Computed values

| Crystal | Space group | System | Functional | Remark | Result | experiment |
|---|---|---|---|---|---|---|
| Pd5Zr | Cmmm | - | PBEsol+SOC | - | electronic DOS in a window of about ±0.2 eV centered on the Fermi energy 0.440 states/eV per atom | - |
| InY3O | Pm-3m | - | PBEsol | - | volume 21.0 Å^3/atom | - |
| Cd3Al3Sb3SO2 | Cm | - | HSE06 | - | electronic DOS in a window of about ±0.4 eV centered on the Fermi energy 0.087 states/eV per atom | - |
| HfSi5Mo2Ru4 | I4/mmm | - | r2SCAN+SOC | - | electronic DOS in a window of about ±0.4 eV centered on the Fermi energy 0.478 states/eV per atom | - |
| In5P4Sb | Imm2 | - | PBEsol | without LO-TO splitting | top zone-centre optical mode 326 cm-1 | - |
| AlN | Fm-3m | -2% biaxial strain in the (110) plane | HSE06 | - | computed Eg^dir 7.620 eV | AlN (F-43m): smallest direct gap 5.93 eV (film, spectroscopic ellipsometry) |
| CuLiC2 | P4/mmm | - | vdW-DF3-opt2 | without LO-TO splitting | top zone-centre optical mode 1992 cm-1 | - |
| CaSbO2Cl | P2_1/m | +2% biaxial strain in the (001) plane | DD-r2SCANH+SOC | - | computed Eg^dir 6.008 eV | - |
| TeAsBr | P6_3mc | on the lattice of TeAsCl | HSE06+D3 | - | computed energy band gap 1.41 eV | - |
| AgCu2Sn | I-4m2 | on the lattice of AgCu2Al | r2SCAN | - | electronic DOS in a window of about ±0.2 eV centered on the Fermi energy 0.221 states/eV per atom; mean carrier speed at the Fermi energy 11.27 10⁵ m/s; orientationally averaged unscreened plasma frequency 8.072 eV; bare in-plane plasma frequency ωp,ab 8.093 eV; c-axis Drude plasma frequency 8.031 eV; ρ × λ (directional average) 9.851 10⁻¹⁶ Ω m² | - |
| KRb3Br2Cl2F4 | Amm2 | - | r2SCAN | - | volume 25.1 Å^3/atom | - |
| CdCaSe2 | R-3m | - | PBEsol | - | computed energy band gap 1.57 eV | - |
| K6OTe2 | P-3m1 | - | PET-OMat-S (machine-learned potential) | - | C44 9.68 GPa; Poisson's ratio (Voigt–Reuss–Hill average) 0.239; speed of sound (longitudinal, polycrystalline) 3.260 km s⁻¹; polycrystalline transverse sound velocity 1.909 km s⁻¹; Debye temperature from elastic constants 194.8 K | - |
| SnCdCu2S2Te2 | Fmm2 | - | r2SCAN | - | volume 25.5 Å^3/atom | - |
| AlGa2N2As | P3m1 | at 6 GPa | r2SCAN | - | lattice parameter a 3.353 Å; cell length c 16.89 Å; density 5.441 g/cc; ⟨dNN⟩ 1.998 Å; min. Ga–1NN distance 1.932 Å; maximum distance from Ga to its first-shell neighbors 2.008 Å | - |
| Al2In2PAs3 | P-4m2 | - | HSE12 | - | volume 24.8 Å^3/atom | - |
| wurtzite beryllium sulfide | - | +1.5% biaxial strain in the (11-20) plane, other dimensions held | SCAN0 | - | computed energy band gap 5.58 eV | unstrained BeS (F-43m): band gap 5.5 eV |
| Ti3S3Se2Te | R3 | - | LDA | - | min. optical phonon freq. at Γ (imag. as negative) 108.9 cm-1 | - |
| SnGaAlMgAs4 | I-4 | at 1 GPa | N12 | - | volume 24.2 Å^3/atom | - |
| Al2PSb | P-4m2 | -2% biaxial strain in the (110) plane | optPBE-vdW | - | energy relative to the unstrained structure 6.587 meV/atom; half-trace of the in-plane stress tensor (compression negative) -2.101 GPa | - |
| AgK2Sb | Cmcm | -1.5% uniaxial strain along [100] | PET-OMat-S+D3(BJ) (machine-learned potential) | - | volume 32.5 Å^3/atom | unstrained AgK2Sb (C2221): volume 33.97 Å³/atom (diffraction) |
| Bi4GaIn3 | I-42m | - | LDA | - | electronic DOS in a window of about ±0.2 eV centered on the Fermi energy 0.082 states/eV per atom | - |
| CdSrAg2Cl6 | R3 | - | r2SCAN | - | conduction-band effective mass 0.37 mₑ | - |
| Sb2Se2Te | R-3m | - | r2SCAN+D3(BJ) | - | volume 28.8 Å^3/atom | Sb2Se2Te (R3m): volume 28.79 Å³/atom (diffraction) |
| CaGa4 | I4/mmm | - | HSE06 | - | enthalpy of formation -0.38 eV/atom | - |
| HfCaF6 | Fm-3m | - | PBEsol | - | enthalpy of formation -3.92 eV/atom | - |
| In2SSe2 | Imm2 | - | PET-OMAD-S (machine-learned potential) | - | isotropic shear modulus μ (Hill approximation) 13.68 GPa; polycrystalline Young's modulus (Hill) 34.24 GPa; Poisson's ratio (Voigt–Reuss–Hill average) 0.251; speed of sound (longitudinal, polycrystalline) 2.856 km s⁻¹; polycrystalline transverse sound velocity 1.646 km s⁻¹; Debye temperature from elastic constants 180.1 K | - |
| SnGaCa2 | Amm2 | - | r2SCAN+D3(BJ) | doubtful: it includes the strain energy of another functional's geometry | enthalpy of formation -0.70 eV/atom | - |
| TiHf2Sc6Mg3 | Cmmm | - | BEEF-vdW | - | computed energy band gap 0.00 eV | - |
| SnBaNaK | F-43m | - | B1WC | - | volume 34.6 Å^3/atom | - |
| AlPd2V | Fm-3m | - | SCAN+rVV10 | not the ground state | enthalpy of formation -0.60 eV/atom | - |
| NiCrSe2 | P-31m | - | PET-OMat-S (machine-learned potential) | not the ground state | volume 16.9 Å^3/atom | - |